Calculated properties

VASP (PBEsol with hybrid band edges) run on BP, doped with 10^19.7 cm⁻³ Be, grown at 1100 °C with anion share 1 finished: log10 of the hole concentration in cm⁻³ = 19.68, acceptor ionization energy = 0.0792 eV, μ − μ_sat = 0.770 eV
DD-r2SCANH with spin-orbit coupling run on RbKCuP (rubidium potassium copper phosphide) (Pbcm, orthorhombic) finished: calculated band gap = 2.35 eV
HSE06+D3 run on TlGaSe2 (I-4m2) finished: net magnetization = 0.00 Bohr magnetons per atom
r²SCAN run on ThSi2N2 (P-3m1) finished: net magnetization = 0.00 Bohr magnetons per atom
r2SCAN+D4 run on tungstenite (tungsten disulfide) (P6_3/mmc, hexagonal) finished: net magnetization = 0.00 Bohr magnetons per atom
B3LYP-D3(BJ) saddle energies with OrbMol vibrations in transition-state theory and a hole-coating simulation run on GeH3(OMe), 200 °C finished: log₁₀ of the exposure needed for conformal coating of the hole (Pa·s) = 9.13
PBEsol run on Heusler Rh2CuSn finished: V/N = 14.4 A^3/atom [expt.: volume = 14.51 Å³/atom (diffraction)]
r2SCAN+rVV10 run on hafnium disulfide (P6_3/mmc, hexagonal) finished: crystallographic density D_x = 6.02 g/cc, energy above the lowest-energy combination of other phases = 244 meV/atom, cohesive energy per atom = 5.84 eV per atom [expt.: HfS2 (hexagonal, P-3m1): density = 6 g/cm³]
r2SCAN+rVV10 run on rock-salt magnesium selenide (Fm-3m, cubic) finished: crystallographic density D_x = 4.23 g/cc, energy above the lowest-energy combination of other phases = -720 meV/atom, cohesive energy per atom = 3.73 eV per atom [expt.: density = 4.21 g/cm³ (rock salt); MgSe (phase not stated): cohesive energy = 662 kJ/mol (heats of formation)]
r²SCAN run on KBaBiO4 (potassium barium bismuth oxide) (I4mm, tetragonal) finished: clamped-ion permittivity ε_∞ computed with the r2SCAN functional = 4.25
PBE run on L12 Ni3Ge (Pm-3m), (111) surface, no spin finished: surface formation energy = 1.63 J/m2
r²SCAN run on rutile platinum dioxide finished: net magnetization = 0.00 Bohr magnetons per atom
VASP (PBEsol with hybrid band edges) run on As-doped ZnTe (10^19.25 cm⁻³) grown at 1000 °C with an anion share of 0.22 (remark: in holes, at the solubility limit) finished: base-10 logarithm of the doping limit per cm³ = 19.53
r²SCAN run on potassium tetrafluoroaurate (I4/mcm, tetragonal) finished: net magnetization = 0.00 Bohr magnetons per atom
HSE06 run on TlInCl6 (P312) finished: calculated band gap = 3.56 eV
PBE run on Pa3O6Cl(0001) (R-3m, rhombohedral) finished: surface formation energy = 0.33 J/m2
B3LYP-D3(BJ) run on hydrogen-bonded SiH2FOH···N≡CH finished: donor bond length change (complex − monomer) = 0.953 pm
r²SCAN run on Cs2Ag2GeS4 (Pccm) finished: calculated minimum vertical gap between the valence and conduction bands = 1.95 eV
r2SCAN+rVV10 run on Na2BaSnTe4 (sodium barium tin telluride) (I-42m, tetragonal), element: Sn finished: ¹¹⁹Sn IS range over all sites = 0.00 mm/s, ¹¹⁹Sn quadrupole splitting = 0.13 mm/s
PBE run on LiC2 (P6/mmm) finished: net magnetization = 0.00 Bohr magnetons per atom
HSE06 with PBEsol spin-orbit shift and charged-cell correction run on Al-doped 4H-SiC (10^17.1 cm⁻³) grown at 1900 °C with an anion share of 1 finished: acceptor ionization energy = 0.213 eV
r²SCAN run on Cs2Pt3Tl5 (P6/mmm), (0001) surface finished: surface formation energy = 0.02 J/m2
r2SCAN+rVV10 run on Y2HgSe4 (yttrium mercury selenide) (P-3m1, trigonal), (0001) facet finished: surface formation energy = 0.39 J/m2
PBE run on YZr2Mo6 intermetallic (P-3m1, trigonal) finished: E_form = -0.05 eV per atom
r2SCAN+rVV10 run on Ta2SiO7 (C2, monoclinic) finished: net magnetization = 0.00 Bohr magnetons per atom
VASP (PBEsol with hybrid band edges) run on Li- and S-doped ZnTe (N_Li = 10^18.85 cm⁻³, N_S = 10^20.7 cm⁻³, T_growth = 1000 °C, anion share = 1) finished: log10 of the hole concentration in cm⁻³ = 18.70, log10 of the compensating charge density in cm⁻³ = 18.01, μ − μ_sat = -0.0170 eV
r2SCAN+rVV10 run on Pb4Hf2Ta2O13 (lead hafnium tantalum oxide) (Imm2, orthorhombic) finished: crystallographic density D_x = 9.65 g/cc, energy above the lowest-energy combination of other phases = -6 meV/atom, cohesive energy per atom = 6.49 eV per atom
r2SCAN+rVV10 run on TaReO6 (tantalum rhenium oxide) (C2/m, monoclinic), (001) facet finished: surface formation energy = 0.89 J/m2
Our DFT code (LDA) run on ⅔ CN + ⅓ Sb on the Si face of 3C-SiC(111) at −3% strain finished: E_grafting = 0.510 eV per site, ionisation potential I_p = 9.04 eV, χ = 7.96 eV
r²SCAN run on TbThAl4 intermetallic (P6/mmm, hexagonal) finished: E_form = -0.51 eV per atom
r2SCAN+rVV10 run on ThCoSi (thorium cobalt silicide) (P4/nmm, tetragonal) finished: E_form = -0.68 eV per atom
r²SCAN run on Ba3PbAlF5 (barium lead aluminum fluoride) (R-3m, rhombohedral) finished: crystallographic density D_x = 5.47 g/cc, energy above the lowest-energy combination of other phases = 63 meV/atom, cohesive energy per atom = 4.86 eV per atom